{"formula": "chalcopyrite zinc germanium arsenide", "xc": "B3LYP", "calculated bandgap [eV]": 0.77, "observed": "band gap 1.15 eV"}
{"formula": "rhombohedral Na2Mg(CO3)2", "sg": "R-3", "xc": "SCAN", "cell parameter a [Å]": 4.900, "c-axis length [Å]": 16.151, "observed": "a = 4.96, c = 16.53 Å"}
{"formula": "cubic rubidium calcium fluoride", "sg": "Pm-3m", "xc": "MS2", "cell parameter a [Å]": 4.458, "observed": "a = 4.452 Å"}
{"formula": "ScMn2 Laves phase", "xc": "vdW-DF-cx", "formation energy per atom [eV per atom]": -0.19}
{"formula": "cubic gallium(III) phosphide", "xc": "revPBE", "electronic dielectric constant": 10.6, "observed": "electronic permittivity 9.1 (optical dielectric constant)"}
{"formula": "spinel iron(II) chromite", "xc": "PBEsol", "cell parameter a [Å]": 8.258, "observed": "a = 8.378 Å (powder)"}
{"formula": "zinc gallate spinel", "xc": "r²SCAN+rVV10", "cell parameter a [Å]": 8.307, "observed": "a = 8.37 Å (spinel)"}
{"formula": "tetragonal BaMn2Sb2", "sg": "I4/mmm", "xc": "AM05", "cell parameter a [Å]": 4.309, "c-axis length [Å]": 13.691, "observed": "a = 4.397, c = 14.33 Å (tetragonal ThCr2Si2-type, single crystal, 300 K, single-crystal XRD)"}
{"formula": "cubic strontium hexaboride", "sg": "Pm-3m", "xc": "revTPSS", "formation energy per atom [eV per atom]": -0.47, "observed": "formation enthalpy -50.4 kcal/mol, or -0.312 eV/atom (298 K)"}
{"formula": "YAB (YAl3(BO3)4)", "sg": "R32", "xc": "LDA, Reuss's bound, as under hydrostatic pressure", "bulk modulus B [GPa]": 200}
{"formula": "monoclinic TlGaSe2", "sg": "C2/c", "xc": "HSEsol", "mean atomic volume [Å³ per atom]": 27.7, "observed": "volume 28.00 Å³/atom (diffraction)"}
{"formula": "defect chalcopyrite mercury thiogallate", "case": "structure from r2SCAN relaxation", "xc": "QSGW", "calculated bandgap [eV]": 3.44, "observed": "band gap 2.84 eV (defect chalcopyrite, 298 K)"}
{"formula": "cubic magnesium sulphide", "sg": "F-43m", "case": "structure from r2SCAN relaxation", "xc": "QSGW", "calculated bandgap [eV]": 6.26}
{"formula": "lithium strontium aluminum fluoride (LiSAF)", "xc": "PBE0", "calculated bandgap [eV]": 10.46, "observed": "optical gap 10.4 eV (optical absorption edge)"}
{"formula": "monoclinic Nb3Se5Cl7", "sg": "P21/m", "xc": "BLYP", "remark": "it relaxed far from the starting structure", "formation energy per atom [eV per atom]": -1.06}
{"formula": "hexagonal NbAu2", "sg": "P6/mmm", "xc": "r2SCAN", "mean atomic volume [Å³ per atom]": 17.3, "observed": "volume 16.89 Å³/atom (diffraction)"}
{"formula": "orthorhombic osmium diboride", "sg": "Pmmn", "xc": "revTPSS", "bulk modulus B [GPa]": 335, "observed": "bulk modulus 343 GPa (equation of state)"}
{"formula": "manganese metasilicate clinopyroxene", "xc": "HSE06", "mean atomic volume [Å³ per atom]": 11.7, "observed": "volume 11.39 Å³/atom (diffraction)"}
{"formula": "Rb5Li6B11O22", "sg": "C2", "case": "on the r2SCAN structure", "xc": "G0W0 from r²SCAN", "calculated bandgap [eV]": 7.75}
{"formula": "Li3Al2", "sg": "R-3m", "xc": "optB88-vdW", "formation energy per atom [eV per atom]": -0.24}
{"formula": "pyrite-type ruthenium diselenide", "xc": "r2SCAN", "mean atomic volume [Å³ per atom]": 17.7, "observed": "volume 17.42 Å³/atom (diffraction)"}
{"formula": "LaV2Al20", "sg": "Fd-3m", "xc": "RPBE", "P-wave velocity [km s⁻¹]": 7.04, "transverse sound velocity [km s⁻¹]": 4.19, "T_Debye [K]": 534, "observed": "Debye temperature 430 K (CeCr2Al20-type cubic, powder, calorimetric, heat capacity)"}
{"formula": "cubic Laves phase ScCo2", "xc": "optB86b-vdW", "magnetic moment per atom [μB/atom]": 0.55}
{"formula": "β-NaFeO2-type lithium gallium sulfide", "xc": "HSE06", "cell parameter a [Å]": 6.560, "lattice constant b [Å]": 7.881, "c-axis length [Å]": 6.237, "observed": "a = 6.516, b = 7.864, c = 6.221 Å (powder X-ray diffraction, on the paper's own axes)"}